DFT results

| Formula | Symmetry | Case | Method | Remark | Work function Φ [eV] | experiment |
|---|---|---|---|---|---|---|
| HfSnS2Se2 | Pm | sheet, 2 layers | PBE+D3(BJ) | doubtful | 5.78 | - |
| Al5Mo | P6322 | (10-10)-oriented surface, 4.2 Å thick layer | GGA-PBEsol | - | 4.46 | - |
| alpha-Ti | P63/mmc | (0001)-oriented surface, 4.6 Å thick layer | GGA-PBE | - | 4.26 | work function = 4.45 eV ((0001) face) |
| Ni3Hf | P63/mmc | (0001)-oriented surface, 6.4 Å thick layer | RPBE | - | 4.22 | - |
| CoFe3 | - | (010) slab, slab thickness ca. 8 Å, Miller indices {110} in the underlying cubic lattice, Mn substitution at the outermost Co positions | r²SCAN | - | 4.78 | - |
| Sn2CuPt | Pnnm | (010)-oriented surface, 7.0 Å thick layer | GGA-PBEsol | - | 4.20 | - |
| fcc Co | - | (001)-oriented surface, 10.4 Å thick layer | GGA-PBEsol | - | 4.78 | Co (fcc, Fm-3m): work function = 5 eV |
| B11 CuTi | - | (110)-oriented surface, 6.6 Å thick layer | DFT-LDA | - | 4.47 | - |